First-principles data

PET-OMat-S+D3(BJ) (machine-learned potential) predicts that Co4Sb3AsS4 (R3) has a transverse wave speed c_T in a polycrystalline solid of 3.481 km s⁻¹ and a Debye temperature from elastic wave velocities of 460.7 K.
PET-OMAD-S+D3(BJ) (machine-learned potential) gives Si2GeS6 (C2) a transverse wave speed c_T in a polycrystalline solid of 2.343 km s⁻¹ and a Debye temperature from elastic wave velocities of 285.8 K.
GGA-PBE gives cubic Li4Mg3Bi (Im-3m) a transverse wave speed c_T in a polycrystalline solid of 2.452 km s⁻¹ and a Debye temperature from elastic wave velocities of 295.3 K.
GGA-PBE predicts that TaNb (Pm-3m) has a transverse wave speed c_T in a polycrystalline solid of 1.996 km s⁻¹ and a Debye temperature from elastic wave velocities of 255.0 K. Experimentally, TaNb (alloy, Im-3m) has a Debye temperature of 260 K (calorimetric, low-temperature specific heat).
PET-OMat-S (machine-learned potential) predicts that LaCuPt4 (Cmmm) has a transverse wave speed c_T in a polycrystalline solid of 1.998 km s⁻¹ and a Debye temperature from elastic wave velocities of 252.9 K.
SevenNet-l3i5 (machine-learned potential) predicts that SnHf2GeO8 (P2) has a transverse wave speed c_T in a polycrystalline solid of 2.979 km s⁻¹ and a Debye temperature from elastic wave velocities of 438.5 K.
PET-OMAD-S (machine-learned potential) gives monoclinic K4Sn5Si7P12 (Pm) a transverse wave speed c_T in a polycrystalline solid of 2.246 km s⁻¹ and a Debye temperature from elastic wave velocities of 256.0 K.
SevenNet-0 (machine-learned potential) gives Mg2Zn3CdO6 (Cm) a transverse wave speed c_T in a polycrystalline solid of 2.770 km s⁻¹ and a Debye temperature from elastic wave velocities of 394.2 K.
Stillinger-Weber (force field) predicts that monoclinic Cd2Zn4S3TeSe2 (Cm) has a transverse wave speed c_T in a polycrystalline solid of 2.567 km s⁻¹ and a Debye temperature from elastic wave velocities of 297.0 K.
GFN1-xTB (tight binding) gives cubic In3GaN4 (P-43m) a transverse wave speed c_T in a polycrystalline solid of 2.425 km s⁻¹ and a Debye temperature from elastic wave velocities of 319.9 K.
r²SCAN gives trigonal Si6Sn3Ge2C (P3) a transverse wave speed c_T in a polycrystalline solid of 3.591 km s⁻¹ and a Debye temperature from elastic wave velocities of 424.8 K.
r²SCAN gives monoclinic AlInGa2P3As (Pm) a transverse wave speed c_T in a polycrystalline solid of 3.316 km s⁻¹ and a Debye temperature from elastic wave velocities of 389.4 K.
GGA-PBE predicts that monoclinic magnesium titanium trioxide (C2/m) has a transverse wave speed c_T in a polycrystalline solid of 3.188 km s⁻¹ and a Debye temperature from elastic wave velocities of 474.8 K. When MgTiO3 (R-3) is measured, the Debye temperature is 687 K (from elastic constants, from the density and sound velocities measured by Liebermann). When MgTiO3 (ilmenite structure, R-3) is measured, the transverse speed of sound is 4.49 km/s (polycrystal).
r²SCAN gives orthorhombic Sn2GeSi5 (Amm2) a transverse wave speed c_T in a polycrystalline solid of 3.619 km s⁻¹ and a Debye temperature from elastic wave velocities of 415.1 K.
GGA-PBEsol gives cubic Al4As3P (Pm-3m) a transverse wave speed c_T in a polycrystalline solid of 2.729 km s⁻¹ and a Debye temperature from elastic wave velocities of 351.1 K.
PET-OMat-S (machine-learned potential) gives RuIrPtNiAl4 (Pmmm) a transverse wave speed c_T in a polycrystalline solid of 2.899 km s⁻¹ and a Debye temperature from elastic wave velocities of 405.8 K.
Stillinger-Weber (force field) predicts that rhombohedral Zn3CdTeSe3 (R3m) has a transverse wave speed c_T in a polycrystalline solid of 2.361 km s⁻¹ and a Debye temperature from elastic wave velocities of 267.0 K.
MACE-MPA-0 (machine-learned potential) predicts that orthorhombic NiCuAg (Cmcm) has a transverse wave speed c_T in a polycrystalline solid of 2.161 km s⁻¹ and a Debye temperature from elastic wave velocities of 302.0 K.
MACE-MPA-0 (machine-learned potential) predicts that monoclinic Sc2B2S5O (C2) has a transverse wave speed c_T in a polycrystalline solid of 3.154 km s⁻¹ and a Debye temperature from elastic wave velocities of 407.5 K.
PET-OMat-S (machine-learned potential) gives triclinic Zn4Hg5S3Te6 (P1) a transverse wave speed c_T in a polycrystalline solid of 1.600 km s⁻¹ and a Debye temperature from elastic wave velocities of 171.4 K.
PET-OMAD-S (machine-learned potential) predicts that monoclinic ZnCdAl4Se8 (C2) has a transverse wave speed c_T in a polycrystalline solid of 2.234 km s⁻¹ and a Debye temperature from elastic wave velocities of 254.8 K.
GGA-PBE gives tetragonal In3Ga2P5 (I-4m2) a transverse wave speed c_T in a polycrystalline solid of 2.905 km s⁻¹ and a Debye temperature from elastic wave velocities of 333.0 K.
MACE-MPA-0 (machine-learned potential) predicts that TiVCo6N2 (Fm-3m) has a transverse wave speed c_T in a polycrystalline solid of 3.953 km s⁻¹ and a Debye temperature from elastic wave velocities of 602.0 K.
SevenNet-l3i5 (machine-learned potential) gives monoclinic Ga4AlP4Sb (Cm) a transverse wave speed c_T in a polycrystalline solid of 2.968 km s⁻¹ and a Debye temperature from elastic wave velocities of 349.0 K.
GGA-PBEsol gives Al5P3Sb2 (I-4m2) a transverse wave speed c_T in a polycrystalline solid of 3.343 km s⁻¹ and a Debye temperature from elastic wave velocities of 386.1 K.
EAM (force field) predicts that tetragonal Fe2Pt8Co5Ni (I-42m) has a transverse wave speed c_T in a polycrystalline solid of 1.961 km s⁻¹ and a Debye temperature from elastic wave velocities of 281.1 K.
GGA-PBEsol predicts that cubic MgCdGa4O8 (F-43m) has a transverse wave speed c_T in a polycrystalline solid of 3.319 km s⁻¹ and a Debye temperature from elastic wave velocities of 498.4 K.
PET-OMat-S (machine-learned potential) gives monoclinic Be6Te5Se (Cm) a transverse wave speed c_T in a polycrystalline solid of 2.902 km s⁻¹ and a Debye temperature from elastic wave velocities of 341.9 K.
SevenNet-l3i5 (machine-learned potential) predicts that orthorhombic Cd2HgZnS4 (Amm2) has a transverse wave speed c_T in a polycrystalline solid of 1.782 km s⁻¹ and a Debye temperature from elastic wave velocities of 204.9 K.
PET-MAD-S 1.6 (machine-learned potential) predicts that monoclinic Cs3KSe6 (Cm) has a transverse wave speed c_T in a polycrystalline solid of 1.248 km s⁻¹ and a Debye temperature from elastic wave velocities of 123.7 K.
GGA-PBEsol predicts that NaLiGa2Te4 (I-4) has a transverse wave speed c_T in a polycrystalline solid of 1.316 km s⁻¹ and a Debye temperature from elastic wave velocities of 139.5 K.
SevenNet-0 (machine-learned potential) predicts that Mo5WRe2 (P-4m2) has a transverse wave speed c_T in a polycrystalline solid of 2.425 km s⁻¹ and a Debye temperature from elastic wave velocities of 324.5 K.